Simulation summary

Q: What does SevenNet-l3i5 (machine-learned potential) give for LaGaO3 in #12?
A: The volume is 15.3 Å³/atom.
When LaGaO3 (Pnma) is measured, the volume is 11.78 Å³/atom (diffraction).

Q: What does PBEsol give for TiSi in #65?
A: The energy of formation is -0.62 eV/atom.
When TiSi (Pnma) is measured, the formation enthalpy is -145 kJ/mol (direct reaction calorimetry).